Calculated properties

Q: What does LDA give for TaV3P2 in I4mm?
A: The volume is 12.9 Å³/atom.

Task: estimate the r2SCAN0 result for Li2GaAlSe2S2 in C2.
Answer: volume 21.0 Å³/atom

Experimentally, ScTe (P63/mmc) at ambient pressure has a volume of 24.71 Å³/atom (293 K, diffraction).
Task: estimate the PET-OMat-S (machine-learned potential) result for ScTe in P63/mmc (pressurized to 4.5 GPa).
Answer: volume 24.0 Å³/atom

Task: estimate the LDA result for Zr2S in P-3m1.
Answer: volume 19.3 Å³/atom

As measured, unstrained V3Pt (Pm-3n) has a volume of 13.89 Å³/atom (diffraction).
Q: What does LDA give for A15 V3Pt in Pm-3n (+1.6% biaxial strain in the (001) plane)?
A: The volume is 13.4 Å³/atom.

Task: estimate the MACE-MPA-0 (machine-learned potential) result for MgHg3ZnTe5 in R3m (+2.4% uniaxial strain along [11-20]).
Answer: volume 35.4 Å³/atom

Q: What does BLYP give for Li2GeSe3 in Imm2?
A: The volume is 25.5 Å³/atom.

Q: What does HSE06 give for BaAg2Si2 in I4/mmm (-1% biaxial strain in the (110) plane)?
A: The volume is 21.6 Å³/atom.

Task: estimate the AM05 result for CrSn4 in Im-3m.
Answer: volume 24.3 Å³/atom

Task: estimate the GGA-PBEsol result for HfTiAl2 in Cmmm.
Answer: volume 17.1 Å³/atom

Q: What does MACE-MPA-0 (machine-learned potential) give for Hf2CrN3 in Immm ((001) in-plane biaxial strain of -1.5%)?
A: The volume is 10.6 Å³/atom.

As measured, unstrained NaO3 (Imm2) has a volume of 13.33 Å³/atom (diffraction).
Task: estimate the PET-OMat-S (machine-learned potential) result for NaO3 in P21 (uniaxially strained by +1% along [001]).
Answer: volume 14.1 Å³/atom

Q: What does r²SCAN give for AlInGa2O4F4 in Amm2?
A: The volume is 12.0 Å³/atom.

Q: What does GGA-PBEsol give for MgHgGe2As4 in I-4?
A: The volume is 24.8 Å³/atom.

Task: estimate the r²SCAN result for CsRbK2Se2 in P4mm.
Answer: volume 38.8 Å³/atom

Task: estimate the PET-OMAD-S (machine-learned potential) result for Ti2TaCN2 in Imm2.
Answer: volume 9.9 Å³/atom

Task: estimate the PET-OMAD-S (machine-learned potential) result for Sr2PdAg in P4/mmm.
Answer: volume 26.3 Å³/atom

Q: What does PET-OMat-S+D3(BJ) (machine-learned potential) give for KNa2TlBrCl3 in Pm?
A: The volume is 27.5 Å³/atom.

Task: estimate the SCAN result for Cs2Y2S3Te in P3m1 ((0001) in-plane biaxial strain of -1.5%).
Answer: volume 30.6 Å³/atom

Task: estimate the r2SCAN+rVV10+SOC result for NaInO2 in P63/mmc.
Answer: volume 12.4 Å³/atom

Task: estimate the GFN1-xTB (tight binding) result for 1T-NbS2 in P-3m1.
Answer: volume 15.3 Å³/atom

Q: What does r²SCAN give for SnGe2C in R3m?
A: The volume is 19.4 Å³/atom.

Task: estimate the HSE12+SOC result for AlInWO6 in P312.
Answer: volume 10.4 Å³/atom

Task: estimate the GGA-PBEsol result for Y2HfNbSi2 in P-4m2.
Answer: volume 21.0 Å³/atom

Q: What does rev-vdW-DF2 give for CsAuC2 in P4/mmm?
A: The volume is 29.7 Å³/atom.

Experimentally, ThN (Fm-3m) has a volume of 17.01 Å³/atom (diffraction).
Task: estimate the TPSS result for rock-salt ThN in Fm-3m.
Answer: volume 17.3 Å³/atom

Q: What does HSE06 give for CsAu2RhCl6 in R-3 (pressurized to 6 GPa)?
A: The volume is 23.8 Å³/atom.

Q: What does HSE06 give for W2MoSi2C5 in P3m1?
A: The volume is 11.7 Å³/atom.

Task: estimate the GGA-PBEsol result for WMoSi2 in P-6m2.
Answer: volume 14.6 Å³/atom

Task: estimate the r²SCAN result for Ag2Ga2SSe3 in C2.
Answer: volume 23.9 Å³/atom

Q: What does GGA-PBEsol give for Mo2IrRh in P4/mmm ((001) in-plane biaxial strain of +0.8%)?
A: The volume is 14.5 Å³/atom.

Experiment gives unstrained BaSiN2 (Cmce) a volume of 15.09 Å³/atom (150 K, diffraction).
Task: estimate the BLYP result for BaSiN2 in I-42d (+2.4% biaxial strain in the (110) plane).
Answer: volume 15.8 Å³/atom